compound & space group & system & method & remark & result & expt. \\
\hline
IrC2 & Immm & - & RPA@r2SCAN & - & energy of formation 1.08 eV per atom & - \\
VMo2Co9 & P-3m1 & - & r2SCAN & - & density 9.741 g/cm³; mean distance to the nearest neighbour 2.478 Å; lattice constant a 4.992 Å; lattice constant c 6.108 Å; mean distance from V to its 12 nearest neighbours 2.484 Å; mean distance from Mo to its 12 nearest neighbours 2.501 Å & - \\
Ta3NbS8 & R-3m & - & r2SCAN+D3(BJ) & - & volume 19.8 Å³ per atom & - \\
Sr2AuBiO6 & C2/m & - & MACE-MPA-0+D3(BJ) (machine-learned potential) & - & lowest optical phonon at the zone centre (negative if imaginary) 73.24 cm⁻¹ & - \\
K2NiF4-type Rb2ZnF4 & I4/mmm & - & HSE06 & - & volume 17.1 Å³ per atom & - \\
Sb2S2Se & R-3m & (0001)-plane biaxial strain: -0.75% & LDA & doubtful: it relaxed to a cell whose proportions differ from the given one's by over 8% & theoretical band gap 0.00 eV & Sb2S2Se (alloy, Pnma): band gap 1.42 eV (film, optical transmission) \\
Hg2SnSiSb4 & I-4 & - & PBEsol & - & volume 32.0 Å³ per atom & - \\
NbTi3Si2Ge2 & Pm & - & r2SCAN & - & mean distance from the Nb site to its 7 nearest neighbours 2.675 Å & - \\
PtSeS & P2/m & - & rVV10 & - & energy of formation -0.40 eV per atom & - \\
Ca2Mg3InZn6 & I4mm & - & PET-OMAD-S (machine-learned potential) & - & volume 19.4 Å³ per atom & - \\
LaSc2In3 & P4/mmm & - & PBEsol & - & lowest optical phonon at the zone centre (negative if imaginary) 72.20 cm⁻¹ & - \\
CuHfP2 & P4/nmm & - & PBEsol & - & resistivity at 300 K 22.2 μΩ cm & - \\
CuAu-ordered InCuS2 & P-4m2 & - & optB88-vdW & - & shear modulus (Hill average) 22.94 GPa; Young's modulus (Hill average) 61.57 GPa; highest zone-centre vibration of the computed cell 304.2 cm⁻¹; Poisson's ratio (Hill average) 0.342; longitudinal speed of sound in a polycrystal 4.580 km/s; transverse speed of sound in a polycrystal 2.245 km/s & - \\
SiGe7 & P-4m2 & -2% axial strain in the [110] direction & GFN1-xTB (tight binding) & - & volume 23.9 Å³ per atom & - \\
PdPt2Bi2 & R-3m & - & MS1 & - & energy of formation -0.24 eV per atom & - \\
NaZrS2 & R-3m & - & r2SCAN & - & density of states within about 0.2 eV of the Fermi level 0.396 states/eV per atom; mean Fermi velocity 5.178 10⁵ m/s; Drude plasma energy (mean over directions) 3.917 eV; Drude plasma energy (in the basal plane) 4.712 eV; Drude plasma energy (along c) 1.275 eV; resistivity times mean free path, ρλ (mean over directions) 18.21 10⁻¹⁶ Ω m² & - \\
Hf3TiRh4As4 & P-43m & - & HSE06 & - & highest zone-centre vibration of the computed cell 261.9 cm⁻¹; energy of mixing from TiRhAs and HfRhAs in the F-43m structure 6.962 meV/atom & - \\
Ba2CuO2F & R-3m & (0001)-plane biaxial strain: +2% & r2SCAN & - & strain normal to the (0001) plane -3.731 % & - \\
MnCo2Ni2 & C2/m & - & MACE-MPA-0 (machine-learned potential) & - & volume 11.3 Å³ per atom & - \\
MgMoPt6 & P4/mmm & - & SOGGA & - & energy of formation -0.45 eV per atom & - \\
GaAlNAs & P2221 & - & HSE06 & doubtful: it includes the strain energy of another functional's geometry & energy of formation -0.40 eV per atom & - \\
Hg2Zn2STe3 & Pm & under 4 GPa & r2SCAN & - & lattice constant a 7.275 Å; lattice constant b 4.238 Å; lattice constant c 7.477 Å; density 7.184 g/cm³; mean distance to the nearest neighbour 2.524 Å; shortest distance from S to its first shell of neighbours 2.357 Å & - \\
MgCdZn2S4 & Cm & - & PET-OMat-S (machine-learned potential) & - & volume 22.3 Å³ per atom & - \\
BaGa & R-3m & -3% axial strain in the [11-20] direction & PBEsol & - & energy relative to the unstrained cell 4.332 meV/atom; uniaxial stress, positive in tension -1.492 GPa & - \\